| Formula | Space group | Method | Volume per atom [Å³/atom] | experiment |
|---|---|---|---|---|
| L10 iron platinum | - | SevenNet-0 (machine-learned potential) | 14.1 | volume 13.80 Å³/atom (diffraction) |
| ordered PbS0.5Te0.5 | No. 123 | DFT (r2SCAN) | 31.1 | - |
| InGaS3 | No. 161 | DFT (PBE) | 20.7 | - |
| MoFe2B4 | No. 71 | DFT (PBEsol) | 8.1 | volume 8.47 Å³/atom (diffraction) |
| Ba2ZnSb2 | No. 72 | DFT (PBE) | 36.8 | volume 35.37 Å³/atom (200 K, diffraction) |
| Sb6Te5Se | No. 156 | PBE+D3(BJ) | 30.3 | - |
| La3LuN4 | No. 221 | DFT (LDA) | 16.6 | - |
| Li2Mg2AsP | P-4m2 | MACE-MPA-0 (machine-learned potential) | 19.0 | - |
| HfTiSn2O8 | No. 44 | DFT (r2SCAN) | 11.8 | - |
| NiAs-type CrTe | P63/mmc | CHGNet 0.3.0 (machine-learned potential) | 23.2 | volume 21.31 Å³/atom (diffraction) |
| PbSn3O8 | No. 65 | DFT (PBEsol) | 12.7 | - |
| Ni2TlS2 | No. 139 | DFT (PBEsol) | 17.3 | volume 18.36 Å³/atom (diffraction) |
| EuCo2Si2 | No. 139 | DFT (PBE) | 15.4 | - |
| TaNO | C2/m | DFT (PBEsol) | 13.4 | volume 13.51 Å³/atom (diffraction) |
| Si2SnGe | P-4m2 | rev-vdW-DF2 | 25.0 | - |
| MgSnP2 | I-42d | PBE+D3 | 25.3 | - |